crystal, symmetry, theory, ΔH_f [eV/atom], experiment
Fe1 La2 S4, Pbam, r²SCAN+rVV10, -1.8, -
Mn8 Sn5 Ti7, P4/m, r2SCAN, -0.2, -
In1 N6 W2 Y1, Pbca, r2SCAN, -0.7, -
F1 Se2 Y1, P21/c, r²SCAN+rVV10, -2.4, -
Zn3Sb2P4, P21, r²SCAN+rVV10, -0.2, -
B2 RhGa, Pm-3m, r²SCAN+rVV10, -0.7, "formation enthalpy -146.4 kJ/mol (powder, high-temperature direct synthesis calorimetry)"
Co5 P2 Si1, P4/nmm, r²SCAN+rVV10, -0.4, -
Ge3 Rh3 Ta1, Pnma, r2SCAN, -0.4, -
Fe3 Mo1 O6, Ia-3, HSE06, -1.7, -
Ga1 Mo1 Nb1 O7, Pc, r²SCAN+rVV10, -2.4, -
Cl1 Li1, I-43d, r²SCAN+rVV10, -2.0, "Cl1 Li1 (cubic, Fm-3m): formation enthalpy -408.8 kJ/mol (298 K)"
As16 O41, P1, r2SCAN, -1.1, -
As1 Fe5 N4, I-4m2, r²SCAN+rVV10, -0.1, -
As2O3, P21, HSE06+D3, -1.2, "As2O3 (phase not stated): formation enthalpy -154.1 kcal/mol, or -1.336 eV/atom (298 K)"
Nb1 O5 Ru1, P-1, r²SCAN+rVV10, -2.0, -
In7 Si2, P21/m, r2SCAN, 0.0, -
Ga1 Hf1 N4 Ta1, P41, r2SCAN, -1.2, -
C1 O2 Ti4, R-3m, r²SCAN+rVV10, -2.0, -
Ir1 S1 Th2, Cmcm, r2SCAN, -1.5, -
Cd1 H6 O12 Pb3 Zn2, P21/c, r²SCAN+rVV10, -1.2, -
Si5 Sr3 Tm2, P21/m, r2SCAN, -0.6, -
N3 O3 Sc1 Zr3, R-3, r2SCAN, -2.7, -
Ga2 Mg2 O5, P21/m, r2SCAN, -2.5, -
In1 Ta1 V2, P42/mmc, r2SCAN, 0.1, -
Fe4 Ge6 Ni2 Y3, I4/mmm, r2SCAN, -0.5, -
F8 Hf1 Si1, P-4, r²SCAN+rVV10, -3.7, -
As2 Ge1 Se5, C2, r²SCAN+rVV10, -0.2, -
Li2 Mn1 O6 Si1, P21/m, HSE06, -2.0, -
B1 Be4 N8 P1 Si2, P1, r2SCAN, -1.2, -
Hf1 N4 Ti2, P-1, r2SCAN, -1.7, -
GaAl4N5, P3m1, r2SCAN, -1.4, -
CaNb6Ga, I4/mmm, r2SCAN, -0.1, -